First-principles data

Calculations on TiCo4Al (No. 216) with DFT (r2SCAN) yield a formation energy of -0.2 eV per atom.

With DFT (r2SCAN), we obtain for TiPtSi (Pnma) a formation energy of -1.1 eV per atom.

With vdW-DF, we obtain for Ti2Ta2NbCo5 (No. 123) a volume of 14 Å³ per atom.

With DFT (LDA), we obtain for W3MoS6Se2 (No. 44) ((010) biaxial strain, ε = -2%) a volume of 17 Å³ per atom.

With DFT-PBE, we obtain for K3CO3F (No. 167) ((10-10) biaxial strain, ε = +1%) a volume of 17 Å³ per atom. As measured, unstrained K3CO3F (R-3c) has a volume of 16.27 Å³/atom (diffraction).

With rev-vdW-DF2, we obtain for BaPb2C2O6F2 (No. 166) ((10-10) biaxial strain, ε = -2.25%) a volume of 14 Å³ per atom. Experimentally, unstrained BaPb2C2O6F2 (R-3m) has a volume of 14.03 Å³/atom (293 K, diffraction).

Calculations on La6CdInC2 (P4/mmm) with LAK (remark: doubtful: it includes the strain energy of another functional's geometry) yield a formation energy of -0.3 eV per atom.

Calculations on W2MoS9 (No. 65) with DFT-PBEsol yield a density of 3.817 g/cm³, a mean distance to the nearest neighbour of 2.320 Å, a lattice constant a of 9.033 Å, a lattice constant b of 15.63 Å, a lattice constant c of 4.635 Å and a mean distance from the S site to its 2 nearest neighbours of 2.324 Å.